DFT results

Calculations on rhombohedral RuScBa2O6 (R-3m, #166) (lattice parameters set to Ba2LaRuO6 values) with DFT (r2SCAN) yield a frequency of the lowest Γ-point optical mode (negative values denote imaginary frequencies) of -185.4 cm-1.

With r²SCAN+D3(BJ), we obtain for cubic ZrSr6O8 (Fm-3m, #225) a cell volume per atom of 17.2 Å³ per atom.

Calculations on rhombohedral BiNaSTe (R3m, #160) with vdW-DF3-opt2 yield a calculated bandgap energy of 1.38 eV.

Calculations on HfSn3S3Se5 (P3m1) (+1.5% uniaxial strain along [11-20], other dimensions held) with r²SCAN+D3(BJ) (remark: without LO-TO splitting) yield a highest Γ-point phonon frequency of 323 cm-1.

With hybrid DFT (HSE06), we obtain for tetragonal MgBaCs2I2Br4 (I4/mmm, #139) a calculated bandgap energy of 4.90 eV.

As measured, NiMn3N (Pm-3m) has a volume of 11.74 Å³/atom (diffraction). With DFT (r2SCAN), we obtain for tetragonal NiMn3N (P-4m2, #115) a cell volume per atom of 11.7 Å³ per atom.

Experimentally, unstrained Mg2GeO4 (spinel, Fd-3m) has a refractive index of 1.768 (at 589 nm). Calculations on Mg2GeO4 (Fd-3m) (-3% uniaxial strain along [001]) with G0W0+BSE yield a refractive index n at 589 nm with electron-hole interaction of 1.758.

Calculations on cubic Co3VTe4 (P-43m, #215) with DFT (LDA) yield a bulk modulus B of 58 GPa.

With optB88-vdW, we obtain for hexagonal PbO (P63/mmc, #194) (lattice parameters set to BaO values) (remark: doubtful: the result may have an error that comes from the set-up or the analysis; without LO-TO splitting) a highest Γ-point phonon frequency of 327 cm-1.

With B1WC, we obtain for monoclinic Zn3Hg3Se4Te2 (Cm, #8) a calculated bandgap energy of 0.68 eV.

Calculations on hexagonal La2KCsO4 (P-6m2, #187) with DFT (PBEsol) yield a static k value of 18.9.

Calculations on orthorhombic SnCdCu2Te2S2 (Fmm2, #42) with DFT (PBEsol) yield a transverse acoustic velocity vT in polycrystalline form of 1.910 km s⁻¹ and an elastic-constant Debye temperature TD of 219.1 K.

Calculations on In2AlAsSb2 (P3m1) with DFT (r2SCAN) yield a ΔEf of -0.30 eV per atom.

Calculations on tetragonal SnInAu2Ba (I-4m2, #119) with PET-MAD-S 1.6 (machine-learned potential) yield a ΔEf of -0.64 eV per atom.

With rMS-RPBEl, we obtain for monoclinic TaZr2HfN4 (P2/m, #10) (remark: doubtful: it includes the strain energy of another functional's geometry) a ΔEf of -1.40 eV per atom.

With r²SCANh, we obtain for GaVO4 (F-43m) (on the lattice of AlVO4) a calculated minimum vertical band gap of 5.439 eV.

With DFT (r2SCAN), we obtain for monoclinic AlGa2InN2P2 (Pm, #6) a frequency of the lowest Γ-point optical mode (negative values denote imaginary frequencies) of 75.46 cm-1.

Calculations on trigonal ZrHf3C2S2 (P3m1, #156) with hybrid DFT (HSE06) (remark: doubtful: it includes the strain energy of another functional's geometry) yield a ΔEf of -1.49 eV per atom.

With DFT (r2SCAN), we obtain for CdSnS2 (P4/mmm) a density of states within about 0.2 eV of the Fermi energy of 0.149 states/eV per atom.

With HISS+SOC, we obtain for tetragonal AuMoTi (P4/nmm, #129) (lattice parameters set to TiNbAu values) a density of states within about 0.2 eV of the Fermi energy of 0.380 states/eV per atom.

Calculations on tetragonal AuVHf2 (P4/mmm, #123) with LDA (VWN) yield an avg. Fermi velocity vF of 3.170 10⁵ m/s.

Experimentally, unstrained AgCNS (C2/c) has a highest zone-centre phonon of 2150 cm⁻¹ (powder, Raman). Calculations on orthorhombic AgCNS (Pnnm, #58) (-2% (001) biaxial strain) with DFT (r2SCAN) (remark: without LO-TO splitting) yield a highest Γ-point phonon frequency of 2178 cm-1.

Calculations on trigonal Zn2CdSrSi2 (P-3m1, #164) with DFT (r2SCAN) yield a ρ0λ along c of 86.08 10⁻¹⁶ Ω m².

Experimentally, unstrained AlN (P63mc) has a volume of 10.43 Å³/atom (diffraction). Calculations on tetragonal AlN (P42/mnm, #136) (-3% [110] uniaxial strain) with PET-MAD-S 1.6 (machine-learned potential) yield a cell volume per atom of 10.6 Å³ per atom.